optB86b-vdW run on I6 Li2 Pt1 [R-3] finished: atomic volume = 31.4 Å^3/atom
r²SCAN run on Be2 N2 Zn1 [P63mc] finished: atomic volume = 8.2 Å^3/atom
r²SCAN run on Fe1 Mn1 V2 [Fm-3m] finished: atomic volume = 13.2 Å^3/atom
PBE run on B1 K3 P2 [P42/mnm] finished: atomic volume = 32.4 Å^3/atom [lab value: B1 K3 P2 (C2/c): volume 29.20 Å³/atom (diffraction)]
r²SCAN run on Be1 Te1 [P-3m1] finished: atomic volume = 24.7 Å^3/atom
r²SCAN run on Al2 Ni1 Sc1 Y1 [C2/m] finished: atomic volume = 19.6 Å^3/atom
r²SCAN run on F6 Rh1 [Im-3m] finished: atomic volume = 18.5 Å^3/atom
r²SCAN+D4 run on Br4 O3 S2 [P-1] finished: atomic volume = 26.4 Å^3/atom
r²SCAN run on Be3 Mn1 [P4/mmm] finished: atomic volume = 8.7 Å^3/atom
PBE run on cubic perovskite KMnF3 [Pm-3m] finished: atomic volume = 15.2 Å^3/atom [lab value: volume 14.66 Å³/atom (190 K, diffraction)]
PBE run on B2 Ni4 Si7 [P-42m] finished: atomic volume = 12.7 Å^3/atom
r²SCAN run on LiPrPb6 [P63/mmc] finished: atomic volume = 29.2 Å^3/atom
r²SCAN run on Bi1 Mg1 Sr1 [I4/mmm], treated as non-magnetic finished: atomic volume = 31.3 Å^3/atom
r²SCAN+U run on Cs2Fe2V2O9 [P-3m1] finished: atomic volume = 17.3 Å^3/atom
r²SCAN+rVV10 run on B2 Pd1 S4 [C2/m] finished: atomic volume = 18.8 Å^3/atom
PBE run on Cd1 F5 Lu1 [P63/mmc] finished: atomic volume = 13.6 Å^3/atom